Computed values

ordered Al0.125Ga0.875N [#216] | SevenNet-l3i5 (machine-learned potential) | E_f -0.62 eV atom⁻¹
Li4Mg [#12] | SevenNet-0 (machine-learned potential) | lowest Γ-point phonon frequency excluding acoustic modes (imaginary reported as negative) 107.8 cm-1
MgO8P2Si [#38], neutral Va_P center (site 2 of 2), 24-atom cell | r2SCAN meta-GGA | average nearest-neighbor outward relaxation at the defect site -0.055 Å | max. displacement of host atoms 0.431 Å
half-Heusler MnNiSb [#216] | GGA-PBEsol | magnetization M 1.33 μB per atom; vs observed: saturation moment per atom = 1.283 μB
AlN(10-10) surface, 5.4 Å film | MS2 (remark: doubtful: it includes the strain energy of another functional's geometry) | E_surf 2.14 J m-2
Hg6SSe2Te3 [P3m1], neutral Se vacancy (site 1 of 2), 36-atom cell | rVV10 | calculated ε(lowest unoccupied) − ε(highest occupied) 0.000 eV
CoO3Sn [#148] | GGA-PBE | magnetization M 0.60 μB per atom
CaMgF4 [I41md], Au substituting for Ca, 1 in 4 | HSE06@PBE (remark: doubtful) | calculated largest gap near EF 2.608 eV
L10 CuNi(110) surface, 3.4 Å film | DFT-LDA (remark: doubtful) | DOS within ~0.2 eV of EF 1.786 states/eV per atom
IrO4W(010) surface [#65], 10.0 Å film | GGA-PBEsol | E_surf 1.09 J m-2
AgCdO4V [#62], Cu_Ag center, 1 in 4 | GGA-PBE | unit-cell parameter a 10.06 Å | cell parameter along the b axis 7.024 Å | unit cell dimension c 5.453 Å | average nearest-neighbor distance at the 4-coordinate dopant site 2.187 Å | relative variation of the volume per atom -1.475 %
ZrO2 [P42/nmc], neutral Zr vacancy, 24-atom cell | PBE0 (remark: doubtful) | calculated largest gap near EF 2.868 eV; vs observed: undoped ZrO2 (tetragonal, P42/nmc): band gap = 5.8 eV
C4Si [#160], B_C center (site 8 of 8), 1 in 32 | GGA-PBE (remark: doubtful) | substitution energy 2.19 eV
K2PdO2 [Immm], (010) surface, 7.9 Å film | MACE-MPA-0 (machine-learned potential) | E_surf 0.43 J m-2
beta-GaSe [P63/mmc] | DFT-LDA | average volume per atom 23.6 Å^3/atom; vs observed: volume = 24.24 Å³/atom (diffraction)
Fe2NiPt [#47] | EAM (force field) | average volume per atom 11.8 Å^3/atom
ordered Hf0.25Zr0.75O2 [#25] | GGA-PBEsol | unit-cell parameter a 3.580 Å | cell parameter along the b axis 7.159 Å | unit cell dimension c 5.169 Å
Na2NbS6Ta [#146] | optB88-vdW | average volume per atom 21.7 Å^3/atom
hexagonal CdTe(10-10) surface, 15.8 Å film | MS2 | electron affinity 4.00 eV; vs observed: CdTe (zinc blende, F-43m): electron affinity = 4.3 eV
NbW3S2Se6 [P3m1], Te substituting for Se (site 1 of 6), 1 in 18 | r2SCAN+D3(BJ) | unit-cell parameter a 3.310 Å | unit cell dimension c 25.76 Å | average nearest-neighbor distance at the 3-coordinate dopant site 2.705 Å | relative variation of the volume per atom 1.077 %
TiTaC2 [R-3m], (11-20) surface, 6.2 Å film | GGA-PBE | average nearest-neighbor distance 2.086 Å | slab thickness d between the centres of the outermost atoms 4.639 Å | minimum interatomic distance 2.051 Å
TaSiC2 [P63mc] | GGA-PBEsol | unit-cell parameter a 3.205 Å | unit cell dimension c 10.98 Å | density ρ 7.926 g/cm^3 | average nearest-neighbor distance 1.958 Å | minimum interatomic distance 1.918 Å
CdCr2Se4 [#141], Pb_Cr center, 1 in 8 | PET-OMat-S (machine-learned potential) | substitution energy 0.93 eV
O5Ta2 [#65], N_O center (site 1 of 3), 1 in 20 | r2SCAN meta-GGA (remark: doubtful: it includes the strain energy of another functional's geometry) | substitution energy 5.32 eV